With DFT-r2SCAN, we obtain for Li3Mg2BiO6 in C2/m a formation energy of -2.11 eV per atom.
With optB86b-vdW, we obtain for Be2Ge2P3As in C2 a formation energy of -0.27 eV per atom.
With r2SCAN+D3(BJ)-ATM, we obtain for ScInO3 in Pmn21 (remark: doubtful: it includes the strain energy of another functional's geometry) a formation energy of -2.70 eV per atom.
Calculations on MgCd2Zn3Te6 in Pmm2 with DFT-PBEsol yield a formation energy of -0.45 eV per atom.
With OFR2, we obtain for AuBiOSe in Cmme a formation energy of -0.66 eV per atom.
With LAK, we obtain for Ag2CdGeTe2Se2 in C2 (remark: doubtful: it includes the strain energy of another functional's geometry) a formation energy of -0.32 eV per atom.
With optB86b-vdW, we obtain for MoPt2-type VPt2 in Immm (remark: doubtful: it includes the strain energy of another functional's geometry) a formation energy of -0.56 eV per atom. In the lab, it shows a formation enthalpy of -111.6 kJ/mol, or -0.3856 eV/atom (direct synthesis calorimetry at 1473 K).
With GAM, we obtain for Fe4Ir in I4/m a formation energy of -0.11 eV per atom.
With DFT-PBEsol, we obtain for ordered Sn0.5Si0.125Ge0.375 in Pmm2 a formation energy of 0.09 eV per atom.
Calculations on ordered In0.5Al0.5P0.5As0.5 in Cm with DFT (LDA) yield a formation energy of -0.38 eV per atom.
With DFT-r2SCAN, we obtain for Cs2H2S in C2/c a formation energy of -0.76 eV per atom.
Calculations on HfTi3Pd2 in P4mm with PET-OMat-S (machine-learned potential) yield a formation energy of -0.46 eV per atom.
Calculations on Mg2TaPt3 in P4/mmm with DFT-r2SCAN yield a formation energy of -0.82 eV per atom.
Calculations on LaCuP2 in I-4m2 with DFT (LDA) yield a formation energy of -0.93 eV per atom.
With MS-B86bl, we obtain for YTiHfIr2 in I-4m2 a formation energy of -0.80 eV per atom.
With r2SCAN+D3(BJ), we obtain for BaBiBS4 in C2/m (remark: doubtful: it includes the strain energy of another functional's geometry) a formation energy of -1.19 eV per atom.
With OFR2, we obtain for TiAg2 in I4/mmm (remark: doubtful: it includes the strain energy of another functional's geometry) a formation energy of 0.04 eV per atom.
With WC, we obtain for ordered Zn0.25Cd0.75O2 in R-3 (remark: doubtful: it includes the strain energy of another functional's geometry) a formation energy of -0.59 eV per atom.
Calculations on LaPt4Ag in F-43m with DFT-PBEsol yield a formation energy of -0.69 eV per atom.
Calculations on HfTiAg in P4/nmm with optB88-vdW yield a formation energy of -0.07 eV per atom.
Calculations on AgCuGa2O4 in P-6m2 with DFT-PBEsol yield a formation energy of -1.37 eV per atom.
Calculations on Ti5Fe in P4/mmm with DFT-PBEsol yield a formation energy of -0.12 eV per atom.
With DFT-HSE06, we obtain for ordered Sr0.75Ca0.25Cl2 in I4/mmm a formation energy of -2.63 eV per atom.
With r2SCAN+D3(BJ), we obtain for ScZrCuZn in P4mm a formation energy of -0.27 eV per atom.